Calculated properties

[LDA] Ge4S2SeTe (C2/m): average volume per atom = 21.3 A^3/atom
[PBE+U] V2SbO6 (P4_2nm, No. 102): average volume per atom = 11.1 A^3/atom
[PBE] CoPdNi2 (C2/m), -1% uniaxial strain along [100]: average volume per atom = 12.1 A^3/atom
[revTPSS] hcp Mg (P63/mmc): average volume per atom = 22.6 A^3/atom [experiment: volume 23.79 Å³/atom (diffraction)]
[PET-MAD-S 1.6+D3(BJ) (machine-learned potential)] ZrTi3O8 (C222): average volume per atom = 12.0 A^3/atom
[optB88-vdW] Cu2Ga2SSe3 (P3m1): average volume per atom = 22.4 A^3/atom
[rev-vdW-DF2] AlB3P4 (Imm2, No. 44): average volume per atom = 16.4 A^3/atom
[MACE-MPA-0 (machine-learned potential)] Li2PdI6 (I4/mmm, No. 139) (remark: doubtful: it relaxed to a cell whose proportions differ from the given one's by over 8%): average volume per atom = 35.6 A^3/atom
[PET-OMAD-S (machine-learned potential)] YScAuGa (P-43m, No. 215), +0.8% biaxial strain in the (001) plane: average volume per atom = 20.5 A^3/atom
[LDA] MgO (Fm-3m), -3% uniaxial strain along [111]: average volume per atom = 8.8 A^3/atom [experiment: unstrained MgO (Fm-3m): volume 9.34 Å³/atom (diffraction)]
[PBE] Si (elemental silicon) (I-43m, No. 217): average volume per atom = 22.4 A^3/atom [experiment: Si (Fd-3m): volume 20.02 Å³/atom (diffraction)]
[MACE-MPA-0 (machine-learned potential)] ZnNi2O4 (Imma, No. 74), -1.5% uniaxial strain along [100] (remark: doubtful): average volume per atom = 10.3 A^3/atom
[optB86b-vdW] Cd2OS (P3m1, No. 156), +1.2% biaxial strain in the (0001) plane: average volume per atom = 21.0 A^3/atom
[PBE] TiMoS5 (Pm, No. 6): average volume per atom = 23.2 A^3/atom
[rev-vdW-DF2] Sn2Ge2SSe2Te (Pm, No. 6): average volume per atom = 26.3 A^3/atom
[AM05] CuAu-ordered Ga2SbAs, +1.6% biaxial strain in the (110) plane: average volume per atom = 26.2 A^3/atom
[rigid-ion Morse (force field)] SnGeO4 (P21/c), +1% biaxial strain in the (001) plane: average volume per atom = 10.8 A^3/atom
[PET-MAD-S 1.6 (machine-learned potential)] Hf2ZrCN2 (I4/mmm): average volume per atom = 12.1 A^3/atom
[PBEsol] Ga2AlSb3 (P3m1, No. 156): average volume per atom = 28.8 A^3/atom
[PET-OMat-S (machine-learned potential)] ReW2O9 (P-3m1, No. 164), -3% uniaxial strain along [11-20]: average volume per atom = 14.0 A^3/atom
[PBEsol] La2AuGe3Si3 (Amm2, No. 38), at 1 GPa: average volume per atom = 20.8 A^3/atom
[PET-MAD-S 1.6 (machine-learned potential)] ScIn4AlN6 (Cm, No. 8): average volume per atom = 14.4 A^3/atom
[PET-MAD-S 1.6 (machine-learned potential)] BaSrTi2O6 (BST 50/50) (Amm2, No. 38), -1.5% biaxial strain in the (001) plane: average volume per atom = 12.4 A^3/atom
[PET-OMat-S (machine-learned potential)] Ga4Al3P7 (R3m, No. 160), +1% biaxial strain in the (0001) plane: average volume per atom = 21.2 A^3/atom